[PET-OMat-S (machine-learned potential)] Bi2O2Se (space group I4/mmm), neutral Bi interstitial, 25-atom cell, from the pure elements: ΔE_f = 5.3 eV
[DFT (PBE)] rutile GeO2, under -2% of biaxial strain in the (001) plane: unit cell dimension a = 4.396 Å, lattice parameter c = 2.950 Å; vs measured: unstrained GeO2 (P42/mnm): a = 4.397, c = 2.862 Å (diffraction)
[PBE+D4] GaP, (110) slab, 3.8 Å film (remark: doubtful: it includes the strain energy of another functional's geometry): surface energy = 0.9 J/m^2; vs measured: surface energy 1.5 J/m² (single crystal, (110) face, indentation bend fracture)
[DFT (PBEsol)] ordered Sn0.25Si0.25Ge0.5 (space group Fmm2): density of states within about 0.2 eV of the Fermi energy = 0.059 states/eV per atom
[DFT (PBEsol)] Ru2ThGe2 (space group I4/mmm), Bi replacing Ge, 1 in 10: energy of substitution = 2.0 eV
[DFT (PBE)] In10Ta3Hf9 (space group C2/m): mean separation ⟨d⟩ between tantalum and its 11 closest neighbors = 3.070 Å, mean separation ⟨d⟩ between hafnium and its 11 closest neighbors = 3.108 Å
[MACE-MPA-0 (machine-learned potential)] Mg2ZnO3 (space group P-3m1), neutral O vacancy (next to 3 Mg and 3 Zn), under +1.2% of biaxial strain in the (0001) plane ({111} on the underlying cubic axes), 24-atom cell, from the pure elements: ΔE_f = 5.7 eV
[DFT (PBEsol)] WGe2 (space group I4/mmm), (100) slab, 8.3 Å film: surface energy = 2.2 J/m^2
[DFT (PBEsol)] Al2B3N5 (space group R3m), Ge substituting for Al (site 2 of 2), 1 in 8 (remark: doubtful: the moment doesn't fit the electron count, so bands are partly filled on this k-mesh): net spin magnetic moment per cell = 0.610 Bohr magnetons, maximum local spin moment = 0.010 Bohr magnetons
[DFT (PBEsol)] Ge5Si2 (space group C2/m), Sb replacing Ge (site 1 of 5), 5% Sb: unit cell dimension a = 13.25 Å, b-axis length = 4.013 Å, lattice parameter c = 11.92 Å, ⟨d⟩ from the doped site to its 4 NNs = 2.621 Å, ΔV/V (per-atom volumes) = 2.104 %
[DFT (PBE)] PtNiFe2Sr4O12 (space group I4/mmm): density of states within about 0.4 eV of the Fermi energy = 0.433 states/eV per atom, spin polarization near the Fermi level = -38.88 %, maximum local spin moment = 2.629 Bohr magnetons
[DFT (PBEsol)] AlGa3O6 (space group R3): heat of formation = -2.2 eV/atom